Na2LiNiH6 [Fm-3m]
functional: DFT-PBEsol
density of states within about 0.2 eV of the Fermi energy: 0.251 states/eV per atom
GH: 30.65 GPa
E_Hill: 73.30 GPa
C11: 82.36 GPa
C12: 19.03 GPa
C44: 30.00 GPa

tetragonal GeMn₈ [I4/mmm, No. 139], under biaxial strain of +1.6% in the (001) plane
functional: WC
calculated Eg: 0.00 eV

CuAsSe4 [C2/c]
functional: PET-OMAD-S (machine-learned potential)
remark: doubtful: it relaxed to a cell whose proportions differ from the given one's by over 8%
lowest zone-center optical phonon frequency (negative if imaginary): -77.40 1/cm

tetragonal AsIrLa [I4₁md, No. 109], -3% strain applied along the [100] axis
functional: optB88-vdW
remark: doubtful: the average over energy may be far from the value at the Fermi level itself, and can even change the other way
density of states within about 0.2 eV of the Fermi energy: 0.563 states/eV per atom

tetragonal Cu₄O₃ [I4₁/amd, No. 141], under biaxial strain of -0.8% in the (110) plane
functional: DFT-HSE06
highest spin magnetic moment among all atomic sites: 0.724 μ_B
expt.: Cu4O3 (I41/amd): ordered moment 0.46 μB (for Cu, on Cu²⁺, the only magnetic site, by neutron diffraction, on a natural single crystal)

tetragonal Al₄In₂NdY [P4/mmm, No. 123]
functional: DFT-PBEsol
ρ_calc: 5.686 g/cm^3
mean nearest-neighbour distance: 3.077 angstrom
a-axis lattice constant: 4.401 angstrom
c: 8.605 angstrom
mean bond length between the Nd site and its 12 nearest neighbours: 3.090 angstrom

orthorhombic BiSc₄Se₃ [Pmmm, No. 47], +2.4% strain applied along the [010] axis
functional: DFT-r2SCAN
density of states within about 0.2 eV of the Fermi energy: 0.572 states/eV per atom
strain energy Es: 6.079 meV per atom
uniaxial normal stress (compression negative): 3.571 GPa

orthorhombic BiC₂Pb₃Y₈ [Amm2, No. 38]
functional: BEEF-vdW
remark: doubtful: it includes the strain energy of another functional's geometry
formation energy: -0.60 eV/atom

Pb2CdSnTe4 [Cccm], +1.6% uniaxial strain along [100], other dimensions held
functional: DFT-r2SCAN
density of states within about 0.4 eV of the Fermi energy: 0.074 states/eV per atom
strain energy Es: 1.762 meV per atom
uniaxial normal stress (compression negative): 1.147 GPa

cubic FeGeMnRh [F4̄3m, No. 216], under biaxial strain of -0.8% in the (111) plane
functional: DFT-PBEsol
μ_orb of the most magnetic element: 0.027 μ_B
strain energy Es: 2.181 meV per atom
average in-plane normal stress (+ tensile, − compressive): -3.476 GPa

tetragonal ClH₄InNa₂O₄ [P4/nmm, No. 129]
functional: EV93
mean electronic dielectric constant ε∞: 2.427
orientationally averaged refractive index in the long-wavelength limit: 1.558
refractive index difference ne − no: -0.019

tetragonal Cs₂F₅Ni [P4/mmm, No. 123]
functional: HISS
magnetic moment per atom: 0.00 Bohr magnetons per atom

TiAg [Pm-3m], on the lattice of TiRu
functional: PBEsol+SOC
remark: doubtful
magnetic moment per atom: 0.37 Bohr magnetons per atom

Co4Ni3Ga [I4/mmm]
functional: DFT-PBEsol
density of states within about 0.2 eV of the Fermi energy: 1.175 states/eV per atom
degree of spin polarisation around EF: -65.56 %
highest spin magnetic moment among all atomic sites: 1.460 μ_B

WV2O6 [P42/mnm], -0.75% uniaxial strain along [100]
functional: DFT-PBEsol
density of states within about 0.4 eV of the Fermi energy: 0.565 states/eV per atom
degree of spin polarisation around EF: 45.62 %
highest spin magnetic moment among all atomic sites: 1.270 μ_B
strain energy Es: 0.253 meV per atom
uniaxial normal stress (compression negative): -1.072 GPa
expt.: unstrained WV2O6 (P42/mnm): ordered moment 0.9 μB (for V, neutron powder diffraction)

orthorhombic CGe₃Sn [Imm2, No. 44]
functional: DFT-r2SCAN
density of states within about 0.2 eV of the Fermi energy: 0.168 states/eV per atom

trigonal Se₅Sn₄TeZn₂ [P3m1, No. 156]
functional: DFT (LDA)
remark: doubtful
electron effective mass: 0.61 m₀

orthorhombic As₄Bi₅Te [Immm, No. 71]
functional: rSCAN
calculated Eg: 0.00 eV

rhombohedral CoNi₂O₆Ta [R3, No. 146]
functional: DFT-PBEsol
density of states within about 0.2 eV of the Fermi energy: 0.679 states/eV per atom
degree of spin polarisation around EF: -85.01 %
highest spin magnetic moment among all atomic sites: 2.620 μ_B

monoclinic AuBiTe [C2/c, No. 15]
functional: DFT-r2SCAN
formation energy: -0.14 eV/atom

Ag5CuO2Te [P4/mmm]
functional: DFT-PBEsol
formation energy: -0.02 eV/atom

Ba3Ga4Ge2 [C2/m], -0.75% biaxial strain in the (001) plane
functional: DFT-r2SCAN
density of states within about 0.2 eV of the Fermi energy: 0.392 states/eV per atom
strain energy Es: 1.201 meV per atom
average in-plane normal stress (+ tensile, − compressive): -0.811 GPa

cubic perovskite NbO₃Sr, P = 5 GPa
functional: DFT-PBEsol
density of states within about 0.2 eV of the Fermi energy: 0.227 states/eV per atom

hexagonal MoNb₂P₅Ta₂ [P6̄m2, No. 187], -1.5% strain applied along the [112̄0] axis
functional: DFT-PBEsol
density of states within about 0.4 eV of the Fermi energy: 0.296 states/eV per atom
strain energy Es: 2.831 meV per atom
uniaxial normal stress (compression negative): -3.814 GPa